Compound  Symmetry  Case  experimental value  Functional  Remark  Result
InGaN2  P3m1  on the lattice of InAlN2  In0.5Ga0.5N (alloy, wurtzite, P63mc): band gap = 1.75 eV (film, 295 K, optical absorption)  DFT-HSE06  -  calculated lowest direct bandgap 1.461 eV
AlN5Sc3Y  No. 44  -1.2% (010) biaxial strain  -  mBJ  -  calculated band gap Eg 1.2 eV
Rb6BiAs  P4/mmm  -  -  DFT-PBE  -  ρ_calc 3.763 g/cm³; mean nearest-neighbor separation 3.824 Å; length of lattice vector a 6.266 Å; cell parameter along the c axis 8.954 Å; average Rb-site bond length (first coordination sphere) 4.080 Å
YNbO4  I-4m2  +1.2% biaxial strain in the (100) plane  -  MACE-MPA-0 (machine-learned potential)  -  energy relative to the unstrained structure 3.144 meV atom⁻¹; direction-averaged in-plane stress σip (positive for tension) 2.662 GPa
BiO8Sc2Ta  No. 82  -  -  DFT-r2SCAN  -  hole conductivity effective mass (directional harmonic mean) 1.977 m₀
SnSeTe  P63mc  at 1.5 GPa  -  LAK  -  N(E) within ~0.2 eV of EF 0.500 states/eV per atom
HfO10Zr4  No. 166  under 3 GPa pressure  -  DFT-PBE  -  length of lattice vector a 3.598 Å; cell parameter along the c axis 44.07 Å; ρ_calc 7.093 g/cm³; mean nearest-neighbor separation 2.198 Å; minimum first-shell distance around Hf 2.177 Å; maximum distance from Hf to its first-shell neighbors 2.197 Å
GaN2Y  No. 164  -  -  PET-OMat-S (machine-learned potential)  without LO-TO splitting  ω_max(Γ) 609 1/cm